Hf1 Zn3 (Pm-3m) by SOGGA => elastic constant C44 86.96 GPa, Poisson's ratio (Hill average) 0.310, longitudinal speed of sound in a polycrystal 4.334 km/s, transverse speed of sound in a polycrystal 2.276 km/s, elastic Debye temperature 303.6 K
Ba1 La1 Nb1 O6 Zn1 (P1) by r2SCAN (remark: without LO-TO splitting) => top optical phonon 752 cm-1
Ni1 Pd1 V4 (Cmmm) by rMS-RPBEl => density of states within about 0.2 eV of the Fermi level 1.014 states/eV per atom
Al4AsP3 (P3m1) by PBEsol => elastic constant C13 43.26 GPa, elastic constant C33 165.2 GPa, elastic constant C44 34.40 GPa, Poisson's ratio (Hill average) 0.281, Vickers hardness (empirical estimate) 6.407 GPa, longitudinal speed of sound in a polycrystal 7.164 km/s
K2PbSeSO8 (R3m) by MN15-L => hole mass (harmonic mean over directions) 2.720 m_e
As1 In2 P1 (Pmn2₁) by PBEsol => energy of formation -0.20 eV/atom
In2 Mg1 S1 Se1 Te2 (P1) by r2SCAN (remark: doubtful) => hole mass (harmonic mean over directions) 0.343 m_e
Al1 Be1 In1 Se4 (I-4) by r2SCAN => mean electronic relative permittivity 6.063, long-wavelength refractive index (mean over directions) 2.462, birefringence (extraordinary less ordinary index) -0.033
Se2 Si1 (Ibam), under 2 GPa pressure by rVV10 (remark: without LO-TO splitting) => top optical phonon 473 cm-1; vs experiment: Se2 Si1 (bulk chain structure of edge-sharing tetrahedra, Ibam) at ambient pressure: highest zone-centre phonon 515 cm⁻¹ (Raman)
Br1 Cl3 Sb4 Se4 (P3m1), -1.2% strain applied along the [1-100] axis by r²SCAN0 => calculated smallest direct gap 2.244 eV
Nb2Ru2CN (Pm), on the lattice of Mo2Ru2CN by vdW-DF2 => density of states within about 0.2 eV of the Fermi level 0.810 states/eV per atom
Al1 Ta1 (Cmcm) by MS0 => volume 16.4 Å³/atom
Ti2TaGe6 (C222) by r²SCAN-L => volume 16.0 Å³/atom
Mo1 Rh6 Sn1 (P4/mmm) by r²SCAN+SOC => volume 14.5 Å³/atom
Br2 Li4 O1 (I4/mmm), +2.25% strain applied along the [110] axis by PET-MAD-S 1.6 (machine-learned potential) (remark: without LO-TO splitting) => top optical phonon 541 cm-1
Cu1 Ni1 (Amm2) by r2SCAN => density of states within about 0.2 eV of the Fermi level 0.939 states/eV per atom, spin polarisation near the Fermi level -61.69 %, largest spin moment on one atom 0.522 μB, Drude plasma energy (mean over directions) 4.871 eV, resistivity times mean free path, ρλ (mean over directions) 9.656 10⁻¹⁶ Ω m²
anti-CdCl2-type Y₂C, [11-20], [1-100] shear strain component = +1.5% by r2SCAN => calculated band gap 0.00 eV; vs experiment: unstrained Y2C (R-3m): band gap 0 eV (metallic, no gap)
Mg1 O6 W1 Zn2 (R3) by HSE06 => volume 10.7 Å³/atom
Mg3 Mn3 Se4 Te2 (P3m1), ε_biax = +3% in the (0001) plane, all other strains zero by HSE06 (remark: not the ground state; without LO-TO splitting) => top optical phonon 293 cm-1
Co3NiSi8 (Pm-3m), +4.5% biaxial strain in the (110) plane by HISS => density of states within about 0.4 eV of the Fermi level 0.212 states/eV per atom, energy relative to the unstrained cell 39.38 meV/atom, mean in-plane stress, positive in tension 11.06 GPa
AuIn2 (Fm-3m), +1% biaxial strain in the (110) plane by HSE06 => calculated band gap 0.00 eV; vs experiment: unstrained AuIn2 (Fm-3m): band gap 0 eV (a metal, no gap)
As1 Ba1 Fe1 O6 (P312) by MACE-MPA-0 (machine-learned potential) (remark: not the ground state) => bulk modulus 75 GPa
Al2 Cu5 Zn1 (Cmmm) by PBEsol => energy of formation -0.19 eV/atom
Sn1 Te1 (Pnma), (100) plane strained biaxially by -2% by rVV10 (remark: without LO-TO splitting) => top optical phonon 126 cm-1